formula, symmetry, system, expt., method, volume [Å³/atom]
As2 C1 K2, "I4/mmm, #139", -, -, PBEsol, 37.7
Ba2 Mg1 Mo1 O6, "P4/mmm, #123", "P4/mmm configuration, 67% heteroatomic pairs", -, PET-OMat-S+D3(BJ) (machine-learned potential), 13.6
Cd3 Te5 Zn2, "Cm, #8", +0.8% (100) biaxial strain, -, bond-order (force field), 31.5
Ag1 Co1 In1 Sb1, "Pmn21, #31", -, -, PBEsol, 18.8
Al1 Ca1 Cl6, "Fm-3m, #225", -, -, LDA, 29.5
2H-indium monoarsenide, -, +1.6% (10-10) biaxial strain, unstrained InAs (F-43m): volume 27.79 Å³/atom (diffraction), MACE-MPA-0 (machine-learned potential), 30.3
Al3 Cu1 Ru1, "I4mm, #107", -, -, r²SCAN, 13.5
Cr4 Mo2 V3, "P-3m1, #164", -, -, r²SCAN, 12.9
TiNbS, P4/nmm, -, -, r²SCAN+D3(BJ), 16.3
Ge3 Pt1 Sr1, "I4mm, #107", -1.5% (001) biaxial strain, -, r²SCAN, 20.3
Hg8 Pt1, "I4/mmm, #139", -, -, r²SCAN, 22.5
fluorite-type PtSn2, Fm-3m, -, volume 22.19 Å³/atom (diffraction), BEEF-vdW, 24.0